Simulation summary

## bcc indium metal, +1% uniaxial strain along [111]
BLYP results
V/N: 31 A^3/atom
measured: unstrained In (I4/mmm): volume 26.14 Å³/atom (diffraction)